Computed values

We ran r2SCAN on NaAgZnSnS4 (I-4) and found that its lattice constant a is 5.462 Å, its unit-cell parameter c is 12.72 Å, its density is 3.878 g cm⁻³ and its nearest-neighbor distance averaged over all atoms is 2.431 Å. We ran PET-OMat-S (machine-learned potential) on Cu2ZnSiS3Te (Cm) and found that its average volume per atom is 20.3 Å³/atom. We ran r2SCAN on Rh2CdHg3 (Cmmm) (uniaxial strain ∥ [010]: +1.5%) (remark: without LO-TO splitting) and found that its highest-frequency Γ mode without LO–TO splitting is 160 1/cm. We ran optPBE-vdW on MgPtPd2 (P4/mmm) (+2% biaxial strain in the (001) plane, other dimensions held) and found that its lowest Γ-point phonon frequency excluding acoustic modes (imaginary reported as negative) is 105.8 1/cm. We ran HSE06 on NaFe2IO6 (R3) and found that its lowest Γ-point phonon frequency excluding acoustic modes (imaginary reported as negative) is 106.7 1/cm. We ran LAK on TaWTi2C4 (Pmm2) and found that its formation enthalpy is -0.14 eV atom⁻¹. When Mo6RuNi (Pm-3) is calculated with PBEsol, the νH is 0.379, the polycrystalline longitudinal sound velocity is 6.016 km s⁻¹, the transverse elastic wave velocity in the polycrystal is 2.659 km s⁻¹ and the Debye temperature from elastic wave velocities is 365.9 K. When Al4PAs2Sb (R3m) (pressure: 1.5 GPa) is calculated with r2SCAN, the lattice constant a is 4.036 Å, the unit-cell parameter c is 39.69 Å, the density is 3.652 g cm⁻³, the nearest-neighbor distance averaged over all atoms is 2.435 Å, the shortest center-to-vertex distance in the As coordination polyhedron is 2.438 Å and the distance from arsenic to the furthest atom in its first coordination sphere is 2.462 Å. We ran HSE06 on Cd5S2Se3 (R3m) ((0001) biaxial strain, ε = -1%) and found that its calculated lowest direct bandgap is 1.516 eV, its strain energy is 1.609 meV per atom and its mean in-plane stress (negative in compression) is -0.941 GPa. When rutile GeO2 (P42/mnm) (+4.5% shear strain between [001] and [110]) is calculated with HSE06 (remark: doubtful: two programs disagree under PBEsol), the calculated E_gap is 3.80 eV. In experiments on unstrained GeO2 (rutile, P42/mnm), the band gap is 4.68 eV (10 K, optical absorption). When VSnO2 (R-3m) is calculated with PBEsol (remark: without LO-TO splitting), the highest-frequency Γ mode without LO–TO splitting is 490 1/cm. When P4O2S2TeSe (Cm) is calculated with HSE06+D3(BJ) (remark: without LO-TO splitting), the highest-frequency Γ mode without LO–TO splitting is 809 1/cm. When BaRuAs (P4/nmm) is calculated with AM05 (remark: doubtful: it relaxed to a cell whose proportions differ from the given one's by over 8%), the density of states within about 0.2 eV of the Fermi energy is 0.743 states/eV per atom. When tetragonal diiron boride is calculated with HSEsol, the calculated E_gap is 0.00 eV. In experiments on it, the band gap is 0 eV (a metal, no gap). When Ta3AuZn2 (P4/mmm) is calculated with PBEsol, the lowest Γ-point phonon frequency excluding acoustic modes (imaginary reported as negative) is 73.44 1/cm. When Mo2GaC (P-6m2) is calculated with r2SCAN, the calculated E_gap is 0.00 eV. In experiments on Mo2GaC (MAX phase), the band gap is 0 eV (a metal, no gap).